Calculated properties

- LaYTe3 (P3m1, trigonal): SCAN hole mass (harmonic mean over directions) 0.251 m_e
- cubic caesium lead bromide (Pm-3m, cubic), +2.4% uniaxial strain along [110], other dimensions held: rSCAN hole mass (harmonic mean over directions) 0.209 m_e; vs observed: unstrained CsPbBr3 (Pnma): hole mass 0.24 m_e (single crystal, angle-resolved photoelectron spectroscopy)